With PBEsol+D3(BJ), we obtain for GaAl$_2$P$_2$As (P3m1) (+3% biaxial strain in the (0001) plane) a cell volume per atom of 21.7 Å3/atom.
Calculations on delafossite copper gallium oxide (R$\bar{3}$m) (at 5 GPa) with LDA yield a cell volume per atom of 10.5 Å3/atom. As measured, CuGaO2 (R-3m) at ambient pressure has a volume of 11.32 Å³/atom (diffraction).
Calculations on O3-NaRhO$_2$ with PBEsol yield a cell volume per atom of 10.8 Å3/atom. Experimentally, it has a volume of 10.75 Å³/atom (diffraction).
With revPBE, we obtain for MoTaCN (P3m1) a cell volume per atom of 10.6 Å3/atom.
With PBEsol, we obtain for Hf$_2$CP (R$\bar{3}$m) a cell volume per atom of 14.7 Å3/atom.
Calculations on HfZr$_2$B$_6$ (R$\bar{3}$m) with PBEsol yield a cell volume per atom of 10.0 Å3/atom.
With PBE, we obtain for NaCl-type lutetium monosulfide (-0.75% biaxial strain in the (001) plane) a cell volume per atom of 19.3 Å3/atom. In the lab, unstrained LuS (Fm-3m) shows a volume of 19.12 Å³/atom (diffraction).
With PBEsol, we obtain for rock-salt potassium fluoride (at 3 GPa) a cell volume per atom of 17.3 Å3/atom. Measurements on KF (Fm-3m) at ambient pressure find a volume of 19.11 Å³/atom (diffraction).
Calculations on MoRhAl$_2$ (P4/mmm) with PBE yield a cell volume per atom of 14.5 Å3/atom.
With AM05, we obtain for Pt2CuAl (I-4m2) a cell volume per atom of 13.8 Å3/atom.
With MEAM (force field), we obtain for hcp magnesium a cell volume per atom of 23.2 Å3/atom. As measured, it has a volume of 23.24 Å³/atom (diffraction).
Calculations on ordered Ge$_{0.5}$Si$_{0.5}$C (P$\bar{4}$m2) (-1% uniaxial strain along [001]) with PBEsol yield a cell volume per atom of 11.0 Å3/atom.
Calculations on wurtzite AlN (P63mc) (-1.5% uniaxial strain along [11-20]) with MEAM (force field) yield a cell volume per atom of 10.4 Å3/atom. In experiments on unstrained AlN (P63mc), the volume is 10.43 Å³/atom (diffraction).
With PBEsol, we obtain for CdZn$_2$S$_3$ (I$\bar{4}$m2) a cell volume per atom of 21.0 Å3/atom.
Calculations on L12 ZrAl3 (Pm-3m) with PBEsol yield a cell volume per atom of 16.9 Å3/atom. As measured, ZrAl3 (I4/mmm) has a volume of 17.26 Å³/atom (diffraction).
Calculations on beta-Sn (I41/amd) with PET-MAD-S 1.6 (machine-learned potential) yield a cell volume per atom of 27.6 Å3/atom. As measured, it has a volume of 27.06 Å³/atom (298 K, diffraction).
Calculations on Ta2Mo3 (R-3m) with PET-OMat-S (machine-learned potential) yield a cell volume per atom of 16.7 Å3/atom.
Calculations on Si$_2$GeC (P$\bar{4}$m2) with PBEsol yield a cell volume per atom of 15.0 Å3/atom.
Calculations on Mg2La (Fd-3m) with PET-MAD-S 1.6 (machine-learned potential) yield a cell volume per atom of 28.0 Å3/atom. Experimentally, Mg2La (Fd-3m) has a volume of 28.14 Å³/atom (diffraction).
With PBEsol, we obtain for hcp Li (P63/mmc) a cell volume per atom of 20.1 Å3/atom. When Li (P63/mmc) is measured, the volume is 21.34 Å³/atom (78 K, diffraction).
With rev-vdW-DF2, we obtain for wurtzite cadmium telluride (at 1.5 GPa) a cell volume per atom of 34.9 Å3/atom. As measured, CdTe (F-43m) at ambient pressure has a volume of 34.01 Å³/atom (diffraction).
Calculations on cubic rubidium telluride with r2SCAN yield a cell volume per atom of 52.2 Å3/atom.
With revTPSS, we obtain for 1T-palladium ditelluride a cell volume per atom of 24.3 Å3/atom. In the lab, PdTe2 (P-3m1) shows a volume of 23.90 Å³/atom (113 K, diffraction).
With PET-OMAD-S (machine-learned potential), we obtain for TaW$_2$Mo (F$\bar{4}$3m) a cell volume per atom of 16.0 Å3/atom.
Calculations on ZrPtGe (F$\bar{4}$3m) with PBE yield a cell volume per atom of 19.8 Å3/atom. When ZrPtGe (Pnma) is measured, the volume is 16.91 Å³/atom (295 K, diffraction).
Calculations on HfF$_2$ (I4/mmm) with MACE-MPA-0 (machine-learned potential) yield a cell volume per atom of 12.3 Å3/atom.
Calculations on cubic indium phosphide (F$\bar{4}$3m) (-1.2% uniaxial strain along [111]) with Vashishta (force field) yield a cell volume per atom of 25.1 Å3/atom. In the lab, unstrained InP (F-43m) shows a volume of 25.27 Å³/atom (diffraction).
Calculations on RuIr (P4/mmm) with PBEsol yield a cell volume per atom of 13.7 Å3/atom.
With PET-OMat-S (machine-learned potential), we obtain for niggliite (PtSn) a cell volume per atom of 20.8 Å3/atom. Measurements on it find a volume of 19.78 Å³/atom (diffraction).
With PBE, we obtain for alpha-alane (+1% biaxial strain in the (10-10) plane) a cell volume per atom of 9.0 Å3/atom. Measurements on unstrained AlH3 (Pnnm) find a volume of 9.52 Å³/atom (293 K, diffraction).
Calculations on alpha-germanium telluride (R3m) with PBE yield a cell volume per atom of 28.7 Å3/atom. In experiments on GeTe (Fm-3m), the volume is 27.16 Å³/atom (diffraction).
Calculations on hcp scandium (P6$_3$/mmc) with PBEsol yield a cell volume per atom of 23.6 Å3/atom. When it is measured, the volume is 25.00 Å³/atom (diffraction).